Computed values

At the LDA level, TiVMoCu in F-43m, no. 216 shows an atomic volume of 13.5 Å^3/atom.
According to PBEsol, strontium plumbate (SrPbO$_{3}$) in R-3, no. 148 has a formation energy per atom of -1.79 eV atom⁻¹. In experiments on SrPbO3 (Pnma), the formation enthalpy is -949.4 kJ/mol, or -1.968 eV/atom (powder, 298.15 K, isoperibol solution calorimetry in 6M HCl).